First-principles data

body-centered cubic Au by EAM (force field) -> volume per atom 17.3 A^3/atom; vs measured: Au (Fm-3m): volume 16.96 Å³/atom (diffraction)
c-BN, at a pressure of 2 GPa by RPBE -> volume per atom 6.0 A^3/atom; vs measured: BN (F-43m) at ambient pressure: volume 5.91 Å³/atom (diffraction)
A15 Nb3In by r²SCAN -> volume per atom 18.7 A^3/atom; vs measured: volume 18.64 Å³/atom (diffraction)
tetragonal In2AlPAs2 (I-4m2) by r2SCAN+D3(BJ) -> volume per atom 25.2 A^3/atom